Calculated properties

KZn2(BO3)Br2 in R32 | evGW0 from r2SCAN | smallest direct gap from eigenvalue self-consistent GW0 7.50 eV; vs measured: optical gap 6.01 eV (UV absorption edge)
KZnP in P6_3/mmc | evGW0 from r2SCAN | smallest direct gap from eigenvalue self-consistent GW0 2.02 eV
SrZn2As2 in P-3m1 | evGW0 from r2SCAN | smallest direct gap from eigenvalue self-consistent GW0 1.34 eV
MgAl2GeN4 in I-42m | evGW0 from r2SCAN | smallest direct gap from eigenvalue self-consistent GW0 5.52 eV
Bi2Ga4O9 in Pbam | evGW0 from r2SCAN | smallest direct gap from eigenvalue self-consistent GW0 5.17 eV; vs measured: band gap 2.75 eV (powder)
MgGa2SnN4 in I-42m | evGW0 from r2SCAN | smallest direct gap from eigenvalue self-consistent GW0 2.74 eV
wolframite-type MgWO4 in P2/c | evGW0 from r2SCAN | smallest direct gap from eigenvalue self-consistent GW0 5.73 eV; vs measured: band gap 4.06 eV (wolframite, direct, optical absorption)
ordered Mg0.2Zn0.8Te in P3m1 | evGW0 from r2SCAN | smallest direct gap from eigenvalue self-consistent GW0 2.74 eV